hexagonal tungsten carbide (space group No. 187), under 4 GPa; GGA-PBEsol; ρ × λ parallel to the c axis: 26.59 10⁻¹⁶ Ω m²
C (space group Fmmm), +2% uniaxial strain along [100]; HSE; theoretical bandgap energy: 0.00 eV [experiment: unstrained C (diamond, Fd-3m): band gap = 5.33 eV (298 K)]
Cu₂ZnCa₃O₆ (space group No. 10); PBE+D3(BJ) (remark: doubtful: it includes the strain energy of another functional's geometry); ΔHf: -1.95 eV/atom
AlSn₅Li₆ (space group No. 156); GGA-PBE; density of states within about 0.4 eV of the Fermi energy: 0.349 states/eV per atom
NbLiS₃ (space group No. 161), (0001) biaxial strain, ε∥ = -4.5%, ε⊥ = 0; r2SCAN+D3(BJ)-ATM; orientationally averaged effective hole mass (harmonic average): 0.563 mₑ; strain energy Es: 33.57 meV/atom; mean in-plane stress σ∥ (positive = tensile): -6.933 GPa
LiRuGa2 (space group Fm-3m); r²SCAN; atomic volume: 13.5 Å3/atom [experiment: volume = 14.03 Å³/atom (diffraction)]
ordered Sn₀.₂₅Si₀.₇₅ (space group No. 115); MACE-MPA-0 (machine-learned potential); B0: 74 GPa
Fe2Cu2InAl (space group P-6m2); revTPSS; magnetic moment per atom: 0.80 μB/atom
Zn₃Cd₄MgO₈ (space group No. 6), -1.2% strain applied along the [001] axis; GGA-PBEsol; atomic volume: 13.9 Å3/atom
SnPbC₂ (space group No. 115); HSE06+D3(BJ); theoretical bandgap energy: 0.51 eV
Mo2Co2NiSi4 (space group P3m1), +3% biaxial strain in the (0001) plane; GGA-PBEsol; strain energy Es: 19.13 meV/atom; mean in-plane stress σ∥ (positive = tensile): 6.616 GPa
Ni₂Pt₃PdFe₂ (space group No. 65); SevenNet-0 (machine-learned potential); atomic volume: 13.5 Å3/atom